* Ag3InGa2Se6 in I-4: r²SCAN+rVV10 V/N 25.5 Å^3/atom
* NaGdCl4 in P-1: r²SCAN+rVV10 V/N 24.8 Å^3/atom
* Ca2ZnO3 in Cmc21: DFT-r2SCAN V/N 14.7 Å^3/atom
* LuCuAs2 in P4/nmm, no. 129: DFT-r2SCAN V/N 17.9 Å^3/atom
* cubic double perovskite Ba2YNbO6: DFT-r2SCAN V/N 15.1 Å^3/atom; vs experiment: volume 14.99 Å³/atom (diffraction)
* LuCu2O4 in I41/a: DFT-r2SCAN V/N 10.5 Å^3/atom
* InAsSe3 in Cmc2_1, no. 36: r²SCAN+rVV10 V/N 24.7 Å^3/atom
* γ-TiH in P4_2/mmc, no. 131: DFT-r2SCAN V/N 9.9 Å^3/atom
* Ga2Al2GeO8 in C2/m, no. 12: DFT-r2SCAN V/N 10.2 Å^3/atom
* xieite (FeCr2O4): r²SCAN+U V/N 9.6 Å^3/atom; vs experiment: FeCr2O4 (Fd-3m): volume 10.50 Å³/atom (diffraction)
* YB12 in Fm-3m: DFT-r2SCAN V/N 8.1 Å^3/atom; vs experiment: volume 8.11 Å³/atom (diffraction)
* La2YO3 in P-3m1, no. 164: DFT-r2SCAN V/N 16.0 Å^3/atom
* orthorhombic CsPbBr3: r²SCAN+rVV10 V/N 36.9 Å^3/atom; vs experiment: volume 39.83 Å³/atom (diffraction)
* Ba2Mg3F10 in C2/m: DFT-r2SCAN V/N 13.2 Å^3/atom
* Ca6SeS5 in C2/m: DFT-r2SCAN V/N 23.6 Å^3/atom
* NaAlO2 in Pna21: DFT-r2SCAN V/N 12.3 Å^3/atom
* Pb3Mg3(TeO6)(PO4)2 in P321: DFT-r2SCAN V/N 13.9 Å^3/atom; vs experiment: volume 13.88 Å³/atom (296 K, diffraction)
* K3AlO3 in C2/m: DFT-r2SCAN V/N 17.1 Å^3/atom
* AlWO4 in Cmmm, no. 65: r²SCAN+U V/N 10.1 Å^3/atom; vs experiment: AlWO4 (C2/m): volume 9.78 Å³/atom (diffraction)
* Sr2MnNbO6 in C2/m, no. 12: r²SCAN+U V/N 12.6 Å^3/atom
* olivine-type Li2ZnBr4: DFT-r2SCAN V/N 24.8 Å^3/atom; vs experiment: volume 24.79 Å³/atom (diffraction)
* ZnTaO3 in P-1, no. 2: DFT-r2SCAN V/N 13.7 Å^3/atom
* Ge2Te3 in P-31m, no. 162: r²SCAN+rVV10 V/N 29.5 Å^3/atom
* tungstenite (WS2) in P6_3/mmc, no. 194: r²SCAN+rVV10 V/N 18.3 Å^3/atom; vs experiment: volume 17.68 Å³/atom (diffraction)
* monoclinic KYW2O8: DFT-r2SCAN V/N 13.2 Å^3/atom; vs experiment: volume 13.10 Å³/atom (diffraction)
* NbTe3 in Cmcm, no. 63: r²SCAN+rVV10 V/N 26.8 Å^3/atom
* CuUO4 in P2_1/c, no. 14: DFT-r2SCAN V/N 13.1 Å^3/atom
* cubic LaCuO3: DFT-r2SCAN V/N 11.3 Å^3/atom; vs experiment: LaCuO3 (P4/mmm): volume 11.59 Å³/atom (diffraction)
* marcasite-type RuTe2 in Pnnm: DFT-r2SCAN V/N 23.1 Å^3/atom; vs experiment: volume 22.66 Å³/atom (diffraction)
* EuYSi4N7 in P6_3mc, no. 186: DFT-r2SCAN V/N 11.8 Å^3/atom
* Sr4Ru2O9 in P321, no. 150: DFT-r2SCAN V/N 14.5 Å^3/atom
* GdBi4O8 in Cm, no. 8: DFT-r2SCAN V/N 16.4 Å^3/atom